Computed values

[PET-OMat-S (machine-learned potential)] tetragonal SeSi2TeZr2 [P4mm, tetragonal]: Voigt–Reuss–Hill shear modulus = 44.20 GPa, modulus of elasticity (Hill average) = 103.6 GPa, elastic stiffness coefficient c11 = 172.0 GPa, elastic stiffness coefficient c12 = 30.34 GPa, elastic stiffness coefficient c13 = 31.21 GPa, elastic stiffness coefficient c33 = 43.23 GPa
[rev-vdW-DF2] tetragonal Mo5W4Zr [P4/mmm, tetragonal], (101) surface plane, 12.4 Å slab: DOS within ~0.2 eV of EF = 0.770 states/eV per atom
[DFT-HSE06] triclinic MoOs2Te8W3 [P1, triclinic]: electron effective mass m* = 0.74 m_0
[GFN1-xTB (tight binding)] hexagonal MoSe4W [P-6m2, hexagonal] (remark: doubtful: it relaxed to a cell whose proportions differ from the given one's by over 8%): calculated widest DOS gap near the Fermi level EF = 1.057 eV, calculated electronic gap between occupied and empty levels = 1.057 eV; vs experiment: Mo0.5W0.5Se2 (monolayer, P63/mmc): optical gap 1.65 eV (monolayer, 12 K, photoluminescence)
[DFT-PBEsol] Np2Rh2In [P4/mbm], (100) surface, 3.7 Å film: surface formation energy = 1.60 J m-2
[DFT-r2SCAN] orthorhombic NiRb2S2 [Immm, orthorhombic], (100) surface plane, 10.3 Å slab: VBM depth below vacuum = 2.11 eV
[optB88-vdW] orthorhombic AuBi2Sn [Pmmn, orthorhombic], (100) surface plane, 5.9 Å slab: calculated bandgap = 0.00 eV
[DFT-PBEsol] In2BP2As [Cm]: cell volume per atom = 20.7 Å³ per atom
[DFT-r2SCAN] AgGaZn, (11-20)-oriented slab, thickness ~9 Å, Au replacing the outermost Ag atoms (remark: doubtful): DOS within ~0.2 eV of EF = 0.272 states/eV per atom
[PBEsol+D3] triclinic GeSSnTe3 [P1, triclinic] (remark: doubtful: the cell and its end members may not have kept one structure): formation energy referenced to the I-4 phases of SnGeS4 and SnGeTe4 = 2.526 meV per atom
[DFT-r2SCAN] TaW3 [P4/mmm], Sc substituting for Ta, 1 in 8: a-axis length = 4.520 Å, cell parameter along the c axis = 3.198 Å, mean dopant–neighbour distance over the 8 closest atoms = 2.795 Å, relative change in volume per atom = 0.155 %
[optB86b-vdW] ZnTiO3 [P-1], (100) surface, 9.9 Å film: VBM depth below vacuum = 6.59 eV
[rVV10] Zr2SnS6 [P-3m1], Se substituting for S (site 3 of 3), 1 in 24: substitution energy E_sub = 0.59 eV
[DFT-HSE06] 1T-silicon ditelluride: DOS within ~0.4 eV of EF = 0.292 states/eV per atom
[DFT-r2SCAN] tetragonal CuGaPt2 [I4/mmm, tetragonal], neutral missing Pt atom (VPt), supercell size: 32 atoms, reference: pure elements: formation energy = 1.46 eV
[WC] tetragonal cadmium(II) fluoride (CdF2) [P42/mnm, tetragonal], (110) surface plane, 7.2 Å slab: VBM depth below vacuum = 8.24 eV; vs experiment: CdF2 (Fm-3m): ionisation energy 11.7 eV (photoemission threshold, UPS)